Computed values

1. Ag2Cs2Se4U (space group C2/m): r²SCAN+rVV10 shifted to the HSE06 gap long-wavelength refractive index 2.36, high-frequency relative permittivity 5.56, real refractive index (589 nm) 2.55, long-wavelength refractive-index anisotropy 0.182, refractive-index anisotropy at 589 nm 0.279, lowest photon energy with direct absorption coefficient α_dir ≥ 1 μm⁻¹ 2.46 eV
2. Au2MnZr6 (space group P-62m): r2SCAN meta-GGA imaginary part of the dielectric constant due to interband transitions at 0.5 eV 97, imaginary part of the dielectric constant due to interband transitions at 0.75 eV 74, imaginary part of the dielectric constant due to interband transitions at 1 eV 46, imaginary part of the dielectric constant due to interband transitions at 1.25 eV 33, imaginary part of the dielectric constant due to interband transitions at 1.5 eV 23, imaginary part of the dielectric constant due to interband transitions at 2 eV 17
3. Ca11Mn2N10 (space group Cm): HSE06 hybrid DFT largest unsigned sphere-projected magnetic moment among manganese sites 0.89 Bohr magnetons, largest unsigned sphere-projected magnetic moment among nitrogen sites 0.12 Bohr magnetons
4. BiI6TlV (space group P312): r²SCAN+U+rVV10 ⟨μ_spin(V)⟩ including induced moments 3 Bohr magnetons
5. Al2O3 (space group C2/c): r2SCAN meta-GGA mean atomic volume 9.2 Å3/atom [expt.: Al2O3 (R-3c): volume 8.47 Å³/atom (diffraction)]
6. CoMnP2 (space group P2_1/m): r2SCAN meta-GGA total magnetic moment per atom 0.00 μB/atom
7. Hf7O16Si (space group P-1): r2SCAN meta-GGA B/G 2.07, longitudinal elastic wave velocity (v_l) 5.34 km/s, transverse speed of sound 2.89 km/s, average speed of sound 3.23 km/s, θ_D 429 K, κ_L,min 1.2 W/mK
8. AlCo4Ga3 (space group P4/mmm): r2SCAN meta-GGA (remark: metallic, and in good metals electrons carry most of the heat) B/G 1.87, longitudinal elastic wave velocity (v_l) 6.13 km/s, transverse speed of sound 3.43 km/s, average speed of sound 3.82 km/s, θ_D 503 K, κ_L,min 1.4 W/mK
9. CsS5SiTa (space group P-1): r²SCAN+rVV10 nearest-neighbour bond length d(Si–S) 2.10 Å, nearest-neighbour bond length d(Ta–S) 2.32 Å, nearest-neighbour bond length d(Cs–S) 3.50 Å
10. Gd2IrPb (space group P4/mmm): r2SCAN meta-GGA total magnetic moment per atom 0.00 μB/atom
11. C23H29O4P (space group P1): r²SCAN+rVV10 mean atomic volume 9.3 Å3/atom
12. AlHfIrMn (space group I-4m2): r2SCAN meta-GGA largest sphere-integrated spin magnetisation 3.75 Bohr magnetons
13. CN7Ta8 (space group Fm-3m): r2SCAN meta-GGA mean atomic volume 10.7 Å3/atom
14. C16H36N4NiO4P2S4 (space group P-1): r²SCAN+rVV10 ΔE_hull 133 meV per atom, cohesive energy of the solid 4.24 eV/atom, mass per unit volume 1.51 g cm⁻³
15. F9Sr4 (space group I4/mmm): r2SCAN meta-GGA ab-plane hole mass 14 m_e, c-axis hole effective mass 1.5 m_e
16. HfMgRh2 (space group P4/mmm): r2SCAN meta-GGA ⟨q_Bader⟩(Mg) 1.58 e, ⟨q_Bader⟩(Hf) 1.67 e, ⟨q_Bader⟩(Rh) -1.62 e
17. GeK4P4S12 (space group C2/c): r²SCAN+rVV10 m_e* 2.90 m_e
18. AuSn2Zr6 (space group P-62m): r2SCAN meta-GGA mean atomic volume 22.5 Å3/atom
19. RbNaAgP (space group P21/m): r²SCAN+rVV10 ⟨q_Bader⟩(Rb) 0.73 e, ⟨q_Bader⟩(Na) 0.81 e, ⟨q_Bader⟩(Ag) -0.21 e, ⟨q_Bader⟩(P) -1.33 e
20. O4PSn2 (space group C2): r²SCAN+rVV10 occupation n_2p per O atom 5.0, barycentre of the filled part of the O 2p band referenced to the Fermi energy -5.61 eV
21. AgScSe3Sn (space group Cmcm): r2SCAN meta-GGA nearest-neighbour bond length d(Ag–Se) 2.52 Å, nearest-neighbour bond length d(Sc–Se) 2.71 Å, nearest-neighbour bond length d(Sn–Se) 2.75 Å
22. La4PdRu2 (space group Fdd2): r2SCAN meta-GGA La 5d contribution to N(E_F) in states per eV per La atom 0.58, La 4f contribution to N(E_F) in states per eV per La atom 0.052, Ru 4d contribution to N(E_F) in states per eV per Ru atom 0.36, Pd 4d contribution to N(E_F) in states per eV per Pd atom 0.064
23. FeGeTa (space group Pnma): r²SCAN with spin–orbit coupling magnetic anisotropy energy density 4.06 MJ/m³, magnetocrystalline anisotropy (MCA) 1.1 meV per magnetic atom
24. Ca6Sn2P (space group P-62m), 119Sn Mössbauer spectrum: r2SCAN meta-GGA Sn isomer shift δ (vs. CaSnO3 or SnO2) 1.86 mm/s, quadrupolar splitting for Sn -0.23 mm/s, V_zz at the Sn nucleus 2.81 ×10²¹ V/m², quadrupole asymmetry parameter for tin 0.00
25. BaAgP (space group Cmcm): r²SCAN+rVV10 V_zz at the P nucleus -4.15 ×10²¹ V/m², quadrupole asymmetry parameter for phosphorus 0.62
26. Rb3Ho2SbTe6 (space group C2/m): r²SCAN+rVV10 (remark: 4f levels left out) ΔE_hull 2 meV per atom, mass per unit volume 5.58 g cm⁻³
27. TiFeGa5 (space group P4/mmm): r2SCAN meta-GGA density of states at the Fermi energy 0.35 per eV per atom
28. Al3GaSc3 (space group Imm2): r2SCAN meta-GGA magnetisation μ_0M 0.086 T, spin polarization at E_F 23 %
29. As3Rh4Sr (space group P4/mmm): r2SCAN meta-GGA Re(ε) at 633 nm -1.4, imaginary permittivity ε″ at 633 nm 18
30. Fr2LiPd3F12 (space group R-3m): r2SCAN meta-GGA mean atomic volume 16.5 Å3/atom
31. Br9Cs3LiPu2 (space group P-3m1): r²SCAN+rVV10 nearest-neighbour bond length d(Li–Br) 2.70 Å, nearest-neighbour bond length d(Pu–Br) 2.85 Å, nearest-neighbour bond length d(Cs–Br) 3.94 Å
32. beta-HgO2: r²SCAN+rVV10 effective mass of electrons along the crystallographic a axis 0.25 m_e, electron effective mass along [001] 0.92 m_e, electron mass parallel to the b-axis 1.1 m_e